- BaGaC3 (P6/mmm), (0001) surface: r²SCAN+rVV10 surface formation energy 0.66 J/m²
- MgPdHg2 (Fm-3m): r2SCAN E_f -0.25 eV per atom
- HgCd2S3 (Cc): HSE06 calculated Eg (direct) 1.52 eV
- YFe24Ni23 (Fmmm): PBEsol largest local moment 2.56 Bohr magnetons, magnetization 1.64 T, absolute value of the spin polarization at EF 31 %, lowest energy among non-FM spin configurations, referenced to FM 60 meV per magnetic atom
- ordered Hf0.25Zr0.75C (#65): r2SCAN elastic shear modulus 178 GPa, elastic modulus 426 GPa
- K3AsTe3 (P213): r²SCAN+rVV10 bulk modulus B 13 GPa
- lithium niobate-type MgGeO3: HSE06 calculated Eg (direct) 4.74 eV; vs experiment: MgGeO3 (Pbca): optical gap = 5.68 eV (polycrystal, 295 K, diffuse reflectance)
- Li2ZnSiTeSe3 (#31): derived from HSE06, and from the study of doping limits (r²SCAN+rVV10, against HSE06's band edges) doping-limit window width 0.59 eV
- Sb2AsS2 (#12): HSE06+D3 mean atomic volume 22.5 Å³/atom; vs experiment: volume = 24.04 Å³/atom (diffraction)
- Sc2ZrRu2Zn2 (#139): PBEsol magnetic moment per atom 0.00 Bohr magnetons per atom
- Lu3CuSiSe7 (#173), substitutional As on the Se site (AsSe): the study of a defect (r²SCAN, along one configuration coordinate) defect luminescence FWHM at 300 K 0.36 eV, defect Huang-Rhys factor S 19.7
- ZnGa2TiN4 (#31), substitutional Mg on the Ga site (MgGa): r²SCAN, against HSE06's band edges EA − EV of the dopant 0.35 eV, deepest defect level measured from the nearest band edge 0.35 eV
- ordered AgIn0.2Ga4.8Se8 (#1): the study of doping limits (r²SCAN+rVV10, against HSE06's band edges) p-type doping limit relative to the valence band maximum 0.55 eV, n-type pinning energy below the CBM 0.56 eV, doping limit (lesser of n-type and p-type) 0.55 eV
- Sr12RuGe3H6O4(110) surface (#204): r2SCAN surface formation energy 0.68 J/m²
- Ni23CuSn4Ge2TeSe3 (P4mm): r2SCAN (remark: the magnetic order is undecided) magnetic moment per atom 0.01 Bohr magnetons per atom
- La3AlTiS7(10-10) surface (#173): r2SCAN (remark: on (10−10), C next to La, H to S) ΔE‡_diss from CH4(g) (r²SCAN) 1.12 eV, r²SCAN barrier height ΔE‡ for dissociating adsorbed CH4 1.39 eV, transition-state (TS) energy for CH4 splitting at the r2SCAN level 1.12 eV, E_ads(dissociated CH4, adjacent fragments, r2SCAN) 1.02 eV
- Ba2SnO4 (#123): r2SCAN bulk modulus B 115 GPa
- Cu2ScGaO4 (P2/m): HSE06 magnetic moment per atom 0.00 Bohr magnetons per atom
- quaternary Heusler MnCoNiGa: r2SCAN elastic shear modulus 96 GPa, elastic modulus 244 GPa
- Hg5Cd12SnSe6S12 (Cm): r²SCAN+rVV10 bulk modulus B 48 GPa
- Cs19InAs4S16F8 (#38): r2SCAN calculated bandgap energy 1.96 eV
- Ta5PtZn2(111) surface (#115): r2SCAN surface formation energy 2.34 J/m²
- Li5Ru4O12 (#10): r2SCAN largest local moment 1.44 Bohr magnetons, magnetization 0.00 T, lowest energy among non-FM spin configurations, referenced to FM -94.5 meV per magnetic atom
- KBaHfWO6 (#216): r2SCAN elastic shear modulus 113 GPa, elastic modulus 283 GPa